LiCuCdSiS4 [I-4]
functional: HSEsol
ΔHf: -0.9 eV atom⁻¹

barium copper oxide (BaCuO2) [Cmcm], (1 0 1) face
functional: r2SCAN+U
E_surf: 0.6 J/m^2

Pa2GeSe [I41/amd]
functional: r2SCAN+rVV10
density ρ: 10.59 g/cm³
energy above the convex hull of competing phases: 5 meV/atom
cohesive energy: 6.10 eV atom⁻¹
N(EF): 0.79 per eV per atom

lanthanum gold antimonide (La2AuSb4) [P-4m2], neutral lanthanum vacancy
functional: DFT (r2SCAN)
vacancy-induced change in total magnetic moment: 0.00 Bohr magnetons

Ta-W-Pt compound TaW2Pt [P4/nmm]
functional: DFT (r2SCAN)
elastic shear modulus: 124 GPa
elastic modulus (E): 325 GPa

chalcopyrite BeGeAs2, (1 1 0) face, slab: large
functional: the study of adsorption in HSE06+D4 (starting from r2SCAN's structures)
E_ads of CO (HSE06+D4): -0.90 eV

gallium titanium vanadium nitride (GaTiV2N2) [P63/mmc]
functional: DFT (r2SCAN)
density ρ: 6.18 g/cm³
energy above the convex hull of competing phases: -29 meV/atom
cohesive energy: 5.66 eV atom⁻¹
N(EF): 0.30 per eV per atom

Lu-Ag-Hg compound LuAg3Hg2 [P-62m]
functional: DFT (r2SCAN)
ΔHf: -0.2 eV atom⁻¹

CaY4Si3O13 [P-3]
functional: r2SCAN+rVV10
ΔHf: -3.6 eV atom⁻¹

Mn-Co-Al compound MnCo3Al2 [P4/mmm]
functional: DFT (r2SCAN)
elastic shear modulus: 124 GPa
elastic modulus (E): 304 GPa

silver magnesium aluminum telluride (AgMgAlTe3) [C2221]
functional: r2SCAN+rVV10
density ρ: 4.80 g/cm³
energy above the convex hull of competing phases: 7 meV/atom
cohesive energy: 3.29 eV atom⁻¹

LuZnBe(PO4)F4 [I-4m2]
functional: hybrid DFT (HSE06)
theoretical smallest direct gap: 6.31 eV

B2TeO6 [P-3]
functional: DFT (r2SCAN)
ΔHf: -1.8 eV atom⁻¹

cesium palladium gold iodide (Cs2PdAuI5) [P4/mmm]
functional: DFT (r2SCAN)
density ρ: 5.33 g/cm³
energy above the convex hull of competing phases: 62 meV/atom
cohesive energy: 2.55 eV atom⁻¹
N(EF): 0.10 per eV per atom

NaLi2Mg6Ga3Te12 [Pmn21]
functional: r2SCAN+rVV10
density ρ: 4.12 g/cm³
energy above the convex hull of competing phases: 18 meV/atom
cohesive energy: 3.12 eV atom⁻¹

LiInO2 [R-3m]
functional: DD-RSH-CAM with spin-orbit coupling
theoretical band gap: 5.4 eV
lab value: LiInO2 (I41/amd): optical gap 4.0 eV (from a Tauc plot, at an unstated temperature, by diffuse reflectance, on a powder)

Na-Li compound Na7Li [P4/mmm], isolated Cu solute atom
functional: DFT (r2SCAN)
change in heat of solution ΔH_sol on going from the elemental reference to saturation: 0.07 eV

K3V2AsO8 [P1]
functional: GW (G₀W₀@r2SCAN)
theoretical band gap: 5.0 eV

Sn(SeO4)2 [P-3]
functional: r2SCAN+rVV10
B0: 38 GPa

Ca2PbSnSi2O10 [P-1]
functional: DFT (r2SCAN)
ΔHf: -2.6 eV atom⁻¹

ZrNbSi [Pnma]
functional: DFT (r2SCAN)
density ρ: 6.50 g/cm³
energy above the convex hull of competing phases: -51 meV/atom
cohesive energy: 6.41 eV atom⁻¹
N(EF): 0.56 per eV per atom

La-Mg-Ag compound LaMg10Ag2 [Fmmm]
functional: DFT (r2SCAN)
mean energy for a set of vacant lattice sites: 1.08 eV

Ba3Sr3Sc2Ir2O12 [R32]
functional: DFT (r2SCAN)
ΔHf: -2.7 eV atom⁻¹

CsDySeS [P63mc]
functional: r2SCAN+rVV10
B0: 45 GPa